Simulation summary

When BaNa$_4$S$_2$I$_2$ (P4/mmm) is calculated with GGA-PBE, the calculated min. direct gap is 2.104 eV.
When Li$_2$ClBr (Amm2) is calculated with PET-OMat-S (machine-learned potential), the average volume per atom is 21 Å³/atom.
Experimentally, AlTi (P4/mmm) has a formation enthalpy of -72.7 kJ/mol. We ran r²SCAN on AlTi (P3m1) and found that its enthalpy of formation is -0.1 eV per atom.
We ran DFT-LDA on InAlN2 (P3m1) (-1.5% biaxial strain in the (0001) plane) (remark: without LO-TO splitting) and found that its maximum zone-center phonon frequency (no LO-TO splitting) is 738 cm⁻¹.
When Sn2Cu5Te7 (C2) (-1% uniaxial strain along [001]) is calculated with PET-OMat-S (machine-learned potential), the average volume per atom is 29 Å³/atom.
We ran DFT-LDA on Ge3Si (P-3m1) and found that its a-axis lattice constant is 3.925 Å, its lattice parameter c is 12.94 Å, its density ρ is 4.732 g/cm^3, its ⟨d$_{NN}$⟩ is 2.402 Å, its minimum first-shell distance around Ge is 2.396 Å and its maximum first-shell Ge–neighbour separation r$_{max}$ is 2.448 Å.
We ran GGA-PBE on NbTaC$_2$ (Cm) and found that its enthalpy of formation is -0.6 eV per atom.
When AlSc$_4$N$_5$ (R$\bar{3}$m) is calculated with PET-MAD-S 1.6 (machine-learned potential), the average volume per atom is 11 Å³/atom.
When NbZr2O6 (I4/mmm) is calculated with GGA-PBEsol, the average volume per atom is 11 Å³/atom.
We ran PET-OMat-S (machine-learned potential) on GaIn4N5 (R3m) and found that its enthalpy of formation is 0.0 eV per atom.
We ran MACE-MPA-0 (machine-learned potential) on Ga$_3$YO$_6$ (R3) (-1% biaxial strain in the (0001) plane) and found that its average volume per atom is 11 Å³/atom.
As measured, unstrained ZrSSe (alloy, P-3m1) has a band gap of 1.32 eV (optical absorption). When ZrSSe (P3m1) (on the lattice of SnSSe) is calculated with DFT-LDA, the calculated band gap E$_g$ is 0.5 eV.
When Al$_2$Pt$_4$CoMn (R$\bar{3}$m) (at 5 GPa) is calculated with GGA-PBEsol, the DOS near E$_F$ (about ±0.2 eV) is 0.878 states/eV per atom, the spin polarisation of the electronic states near the Fermi level is -52.65 % and the largest atomic spin magnetic moment is 3.640 μ_B.
We ran GGA-PBE on MgCdC$_2$S$_6$ (R$\bar{3}$) (+1% biaxial strain in the (0001) plane, other dimensions held) and found that its effective mass of electrons is 0.51 m_0.
When Mg2ZnO3 (P-3m1) (-1.5% uniaxial strain along [0001]) is calculated with PBEsol+D3(BJ), the average volume per atom is 9 Å³/atom.
When CaCl2-type CaBr$_2$ (+2.4% biaxial strain in the (100) plane) is calculated with vdW-DF-cx, the min. optical phonon freq. at Γ (imag. as negative) is 47.55 cm⁻¹.